First-principles data

## CoNiSi2 [P21], +1.2% biaxial strain in the (010) plane
r2SCAN results
volume: 11 Å³ per atom

## Ag4Pt4Bi intermetallic [I4/mmm, No. 139]
r2SCAN results
volume: 17 Å³ per atom

## TaVSi6C8 [Pm, No. 6], uniaxial [100] strain of -1.5%
PBEsol results
volume: 11 Å³ per atom

## 4H-SiC
PBEsol results
volume: 10 Å³ per atom
measured: SiC (27-layer polytype, R3m): volume 10.34 Å³/atom (diffraction)

## ZnRh2Se4 (zinc rhodium selenide) [C2/m, No. 12]
PBEsol results
volume: 19 Å³ per atom

## MnPtCu2 intermetallic [P4/mmm, No. 123], under an applied pressure of 2.5 GPa
r2SCAN results
volume: 13 Å³ per atom

## Ba2Al3FeO8 (barium aluminum iron oxide) [P3, No. 143]
r2SCAN results
volume: 15 Å³ per atom

## C22H17N [C2, No. 5], under an applied pressure of 1 GPa
HSE06+D3 results
volume: 9 Å³ per atom
measured: C22H17N (C2) at ambient pressure: volume 9.67 Å³/atom (133 K, diffraction)

## KGdTe2 (potassium gadolinium telluride) [R-3m, No. 166]
CAM-B3LYP results
volume: 37 Å³ per atom
measured: volume 35.66 Å³/atom (diffraction)

## CsAgAu2Se2 (cesium silver gold selenide) [P-1, No. 2]
r2SCAN results
volume: 32 Å³ per atom

## Sc5Cu4Al intermetallic [P4/mmm, No. 123], uniaxial [100] strain of +3%
r2SCAN results
volume: 18 Å³ per atom

## Hf2Pt2GaBi [Pmm2]
PBEsol results
volume: 21 Å³ per atom